Calculated properties

Mn2As (P4/nmm), +2.4% uniaxial strain along [110] / PBEsol / a-axis lattice constant 3.586 Å / lattice parameter c 6.198 Å / volumetric mass density 7.705 g cm⁻³ / mean NN distance 2.407 Å / shortest bond length from Mn to its first coordination sphere 2.401 Å / maximum first-shell Mn–neighbour separation r_max 3.168 Å [lab value: unstrained Mn2As (Cu2Sb type, P4/nmm): a = 3.769, c = 6.278 Å]
LaAuSn (P63mc) / PBE / volume 26.5 Å^3/atom
LuAuSn (P63mc), at 6 GPa / MACE-MPA-0 (machine-learned potential) / volume 21.4 Å^3/atom [lab value: LuAuSn (F-43m) at ambient pressure: volume = 23.58 Å³/atom (diffraction)]
SrHfSe6, freestanding sheet / PBE / electronic DOS in a window of about ±0.2 eV centered on the Fermi energy 0.344 states/eV per atom